DFT results

| compound | space group | system | theory | remark | result | measured |
|---|---|---|---|---|---|---|
| AuRb | No. 221 | +2.25% equibiaxial strain in (001), other strain components zero | DFT (PBE) | - | mean electronic dielectric constant ε_∞ 5.024 | - |
| Zn₂BeSSe₂ | No. 156 | - | PBEsol+U | - | mean electronic dielectric constant ε_∞ 6.324; direction-averaged n(0) 2.515; Δn (n_e − n_o) 0.001 | - |
| LiCl | P63mc | - | PBE+D3 | - | mean electronic dielectric constant ε_∞ 2.447; direction-averaged n(0) 1.564; Δn (n_e − n_o) 0.010 | LiCl (Fm-3m): refractive index = 1.662 (at 589.3 nm, immersion method); LiCl (rocksalt, Fm-3m): electronic permittivity = 2.7 (long-wavelength electronic) |
| alpha-CsCl | No. 221 | +0.75% (001) biaxial strain | DFT (PBEsol) | - | mean electronic dielectric constant ε_∞ 2.951; direction-averaged n(0) 1.718; Δn (n_e − n_o) -0.002 | unstrained CsCl (Pm-3m): electronic permittivity = 2.67; unstrained CsCl (cubic, Pm-3m): refractive index = 1.606 (single crystal, at 10000 nm, 298 K) |
| Cd₃HgS₄ | No. 6 | pressurized to 4.5 GPa | DFT (PBEsol) | doubtful | mean electronic dielectric constant ε_∞ 7.329; direction-averaged n(0) 2.707 | - |
| LiH | No. 225 | -3% (111) biaxial strain | DFT-LDA | - | mean electronic dielectric constant ε_∞ 5.020 | unstrained LiH (Fm-3m): electronic permittivity = 3.6 (low temperature) |
| MoWSe₂Te₂ | No. 187 | -2.25% equibiaxial strain in (0001), other strain components zero | PBE+D3(BJ) | doubtful | mean electronic dielectric constant ε_∞ 17.63 | - |
| AgYO2 | R-3m | - | DFT (PBE) | - | mean electronic dielectric constant ε_∞ 5.441; direction-averaged n(0) 2.333; Δn (n_e − n_o) -0.019 | - |
| CuP₂ | No. 14 | +1.6% uniaxial strain parallel to [010] | DFT (PBEsol) | doubtful | mean electronic dielectric constant ε_∞ 17.53; direction-averaged n(0) 4.187 | CuP2 (monoclinic, P21/c): electronic permittivity = 10.5 (film, 300 K, spectroscopic ellipsometry) |
| zinc blende BP | No. 216 | - | DFT (PBE) | - | mean electronic dielectric constant ε_∞ 9.191 | electronic permittivity = 7.8 (300 K) |
| Sn₂ZrN₄ | No. 160 | - | DFT (PBEsol) | doubtful | mean electronic dielectric constant ε_∞ 8.555; direction-averaged n(0) 2.925 | - |
| SiPBr | Ima2 | - | PBE+D3(BJ) | doubtful | mean electronic dielectric constant ε_∞ 6.475; direction-averaged n(0) 2.545 | - |
| CsCaBr3 | P63/mmc | - | r2SCAN meta-GGA | - | mean electronic dielectric constant ε_∞ 2.775; direction-averaged n(0) 1.666; Δn (n_e − n_o) 0.019 | - |
| Hf₃GeO₈ | No. 115 | - | DFT (PBEsol) | doubtful | mean electronic dielectric constant ε_∞ 5.643; direction-averaged n(0) 2.375 | - |
| 2H-InAgO₂ | - | - | DFT (PBEsol) | doubtful | mean electronic dielectric constant ε_∞ 5.660; direction-averaged n(0) 2.379 | - |
| BiSrS₂F | No. 129 | - | PBE+D3(BJ) | doubtful | mean electronic dielectric constant ε_∞ 12.03; direction-averaged n(0) 3.468 | - |
| GeSi₉ | No. 82 | - | DFT (PBEsol) | doubtful | mean electronic dielectric constant ε_∞ 13.65; direction-averaged n(0) 3.695 | - |
| ZnTe | - | +0.75% (001) biaxial strain | DFT (PBEsol) | doubtful | mean electronic dielectric constant ε_∞ 9.097; direction-averaged n(0) 3.016 | unstrained ZnTe (cubic, point group -43m, F-43m): refractive index = 2.93 (single crystal, at 690 nm); unstrained ZnTe (sphalerite, F-43m): electronic permittivity = 7.28 |
| TiZrBa₂O₆ | No. 225 | pressurized to 5 GPa | DFT (PBE) | - | mean electronic dielectric constant ε_∞ 5.627 | - |
| anti-Ruddlesden–Popper Bi₂Ca₄O | - | +1.5% uniaxial strain parallel to [001] | DFT (PBEsol) | doubtful | mean electronic dielectric constant ε_∞ 11.75; direction-averaged n(0) 3.428 | - |
| rutile-type SiO₂ | - | - | DFT (PBEsol) | - | mean electronic dielectric constant ε_∞ 3.457; direction-averaged n(0) 1.859; Δn (n_e − n_o) 0.048 | refractive index = 1.799 (stishovite, at 589 nm, single value), size of the birefringence = 0.027 (stishovite, at 589 nm); SiO2 (α-quartz, P3121): electronic permittivity = 2.4 |
| Li2GeTeO6 | R3 | on the lattice of Li2ZrTeO6 | DFT (PBE) | doubtful | mean electronic dielectric constant ε_∞ 5.476; direction-averaged n(0) 2.340 | - |
| WMgSr₂O₆ | No. 87 | - | DFT (PBE) | - | mean electronic dielectric constant ε_∞ 4.341; direction-averaged n(0) 2.083; Δn (n_e − n_o) 0.014; wavenumber of the lowest-lying optical phonon at the Brillouin zone centre (negative if imaginary) -41.94 cm^-1 | - |
| zinc blende BN | - | pressurized to 6 GPa | DFT (PBE) | - | mean electronic dielectric constant ε_∞ 4.599; direction-averaged n(0) 2.144; Δn (n_e − n_o) 0.000 | BN (F-43m) at ambient pressure: electronic permittivity = 4.5; BN (hexagonal layered (hBN), P63/mmc) at ambient pressure: size of the birefringence = 0.9 (single crystal, at 250 nm, optically negative, imaging spectroscopic ellipsometry); BN (zincblende, F-43m) at ambient pressure: refractive index = 2.117 (visible range) |
| Al₃InAs₄ | No. 215 | +2.25% uniaxial strain parallel to [001] | DFT (PBE) | doubtful | mean electronic dielectric constant ε_∞ 10.99; direction-averaged n(0) 3.315 | - |
| InB2AlN4 | P3m1 | - | DFT (PBEsol) | doubtful | mean electronic dielectric constant ε_∞ 6.433 | - |
| TiHfO₄ | No. 119 | pressurized to 10 GPa | DFT (PBEsol) | - | mean electronic dielectric constant ε_∞ 5.408; direction-averaged n(0) 2.325; Δn (n_e − n_o) -0.157 | TiHfO4 (orthorhombic, Pbcn): refractive index = 2.08 (film, at 550 nm, as deposited, XPS Hf:Ti 0.48:0.52) |
| NaH | No. 225 | - | DFT (PBEsol) | - | mean electronic dielectric constant ε_∞ 3.261 | - |
| AlPO₄ | No. 82 | -2% (001) biaxial strain | r2SCAN+D4 | - | mean electronic dielectric constant ε_∞ 2.127; direction-averaged n(0) 1.458; Δn (n_e − n_o) 0.008 | unstrained AlPO4 (P3221): electronic permittivity = 2.35 (along c, optical value quoted from Weber's handbook); unstrained AlPO4 (berlinite, hexagonal, P3121): refractive index = 1.529 (at 589 nm) |
| Ga₃InP₄ | No. 160 | +3% (0001) biaxial strain | DFT (PBEsol) | doubtful | mean electronic dielectric constant ε_∞ 11.74; direction-averaged n(0) 3.426 | - |
| double perovskite TaYBa₂O₆ | No. 225 | - | DFT (PBE) | - | mean electronic dielectric constant ε_∞ 4.607; direction-averaged n(0) 2.146; Δn (n_e − n_o) 0.000 | - |
| Ga₂InP₃ | No. 156 | +1.5% (0001) biaxial strain | DFT (PBEsol) | doubtful | mean electronic dielectric constant ε_∞ 11.49; direction-averaged n(0) 3.390 | - |